TASK gives BaSrMnWO6 [F-43m, No. 216] a maximum atom-resolved spin moment of 4.509 Bohr magnetons.
r2SCAN+rVV10 gives FeAuF6 [R-3, No. 148] a maximum atom-resolved spin moment of 4.005 Bohr magnetons.
rVV10 predicts that RuNO2F6 [Cmmm, No. 65] (P = 4.5 GPa) (remark: doubtful: it relaxed to a cell whose proportions differ from the given one's by over 8%) has a maximum atom-resolved spin moment of 1.745 Bohr magnetons.
HSEsol gives Fe2P2O7 (iron(II) pyrophosphate) [C2/m, No. 12] a maximum atom-resolved spin moment of 3.718 Bohr magnetons.
GGA-PBEsol predicts that LiLu2RuO6 [P21/c, No. 14] (uniaxial strain ∥ [010]: -0.8%) has a maximum atom-resolved spin moment of 1.618 Bohr magnetons, a ΔE vs. the undeformed cell of 0.360 meV atom⁻¹ and a tension-positive uniaxial stress of -1.331 GPa.
r²SCAN gives PtMnSe4 [P2/m] (remark: not the ground state) a maximum atom-resolved spin moment of 3.480 Bohr magnetons.
r²SCAN predicts that BaNi2Si2O7 [I4/mmm, No. 139] (remark: not the ground state) has a maximum atom-resolved spin moment of 1.660 Bohr magnetons.
HSE predicts that Ba2LuFeO6 [Fm-3m, No. 225] (remark: not the ground state) has a maximum atom-resolved spin moment of 2.787 Bohr magnetons.
GGA-PBEsol gives NaRuF6 [R-3] (remark: doubtful: it relaxed to a cell whose proportions differ from the given one's by over 8%) a maximum atom-resolved spin moment of 1.722 Bohr magnetons.
PBEsol0 predicts that La2CrMoO8 [C2] (+2% uniaxial strain along [001]) has a maximum atom-resolved spin moment of 1.855 Bohr magnetons.
r2SCAN+rVV10 gives MnBeZn2O4 [I-42m, No. 121] (uniaxial strain ∥ [110]: -2.4%) a maximum atom-resolved spin moment of 4.148 Bohr magnetons, a ΔE vs. the undeformed cell of 2.656 meV atom⁻¹ and a tension-positive uniaxial stress of -3.362 GPa.
HSE predicts that RbCrF6 [R-3, No. 148] (under biaxial strain of -2.4% in the (0001) plane) has a maximum atom-resolved spin moment of 0.899 Bohr magnetons, a ΔE vs. the undeformed cell of 1.946 meV atom⁻¹ and an average in-plane stress (tensile positive) of -0.729 GPa.
AM05 gives Ba2LaRuO6 [P-1] (at 4 GPa) (remark: not the ground state) a maximum atom-resolved spin moment of 1.931 Bohr magnetons. Experimentally, Ba2LaRuO6 (P-1) at ambient pressure has an ordered moment of 1.96 μB (powder, for Ru, neutron diffraction).
HISS predicts that Na2V2Br5Cl [Amm2, No. 38] (remark: not the ground state) has a maximum atom-resolved spin moment of 2.664 Bohr magnetons.
AK13 predicts that Cs2KCuF6 [Fm-3m, No. 225] (-2.4% biaxial (111) strain at constant perpendicular cell length) has a maximum atom-resolved spin moment of 1.124 Bohr magnetons.
HSE12 predicts that NaNdSe2 [R-3m, No. 166] has a maximum atom-resolved spin moment of 2.994 Bohr magnetons.
AM05+U gives ZnVAlO4 [Imma, No. 74] a maximum atom-resolved spin moment of 1.918 Bohr magnetons.
WC predicts that TiIn6 [Fm-3m, No. 225] (using the ZrIn6 cell parameters) (remark: doubtful) has a maximum atom-resolved spin moment of 0.000 Bohr magnetons.
r²SCAN gives Mn2YBiO6 [R3, No. 146] a maximum atom-resolved spin moment of 3.863 Bohr magnetons.
HSE gives FeCd2Ag [P4/mmm] (remark: doubtful: the cells may differ in a second way, such as a distortion that only some of them made, so their differences needn't come from the stated change) a maximum atom-resolved spin moment of 3.360 Bohr magnetons.
EV93 gives NaMoTl2F6 [Fm-3m] (+2% biaxial strain in the (111) plane, other dimensions held) a maximum atom-resolved spin moment of 2.611 Bohr magnetons.
PBEsol+SOC gives Cr2AlGaS6 [Cm, No. 8] a maximum atom-resolved spin moment of 2.881 Bohr magnetons and a magnitude of the largest atomic orbital magnetic moment of 0.022 Bohr magnetons.
r²SCAN gives GeCu2O4 [Fddd] (-1% biaxial strain in the (110) plane) a maximum atom-resolved spin moment of 0.689 Bohr magnetons, a ΔE vs. the undeformed cell of 1.127 meV atom⁻¹ and an average in-plane stress (tensile positive) of -1.678 GPa. As measured, GeCu2O4 (I41/amd) has an ordered moment of 0.89 μB (for Cu, roughly, at 2 K, by neutron diffraction, on a powder).
SOGGA11 predicts that MgMnC2O6 [R-3] (-1.5% biaxial strain in the (10-10) plane) has a maximum atom-resolved spin moment of 4.589 Bohr magnetons.
GGA-PBEsol predicts that TiVO3 [R3c, No. 161] (remark: not the ground state) has a maximum atom-resolved spin moment of 1.100 Bohr magnetons.
vdW-DF-cx+U gives LiFeHf2O6 [R3, No. 146] (using the LiFeTi2O6 cell parameters) a maximum atom-resolved spin moment of 4.293 Bohr magnetons.
vdW-DF2 predicts that MnZn3Te4 [P-42m, No. 111] (under biaxial strain of +1.6% in the (110) plane) has a maximum atom-resolved spin moment of 4.132 Bohr magnetons.
rVV10 predicts that NdHI2 [P63/mmc] (+1.5% shear strain between [11-20] and [0001]) has a maximum atom-resolved spin moment of 2.897 Bohr magnetons, a ΔE vs. the undeformed cell of 0.160 meV atom⁻¹ and a stress in shear of 0.117 GPa.
GGA-PBEsol gives Na2MnSnI6 [R3, No. 146] a maximum atom-resolved spin moment of 4.448 Bohr magnetons.
GGA-PBEsol predicts that Cs2NiF5 [P4/mmm, No. 123] has a maximum atom-resolved spin moment of 0.591 Bohr magnetons.
r²SCAN gives MnHfBr6 [R-3, No. 148] (remark: doubtful: two programs disagree under PBEsol) a maximum atom-resolved spin moment of 4.605 Bohr magnetons.
AM05+U+SOC predicts that NiC2N2S2 [C2/m, No. 12] has a maximum atom-resolved spin moment of 1.612 Bohr magnetons and a magnitude of the largest atomic orbital magnetic moment of 0.185 Bohr magnetons. When NiC2N2S2 (C2/m) is measured, the ordered moment is 1.75 μB (for Ni, 1.5 K, neutron powder diffraction).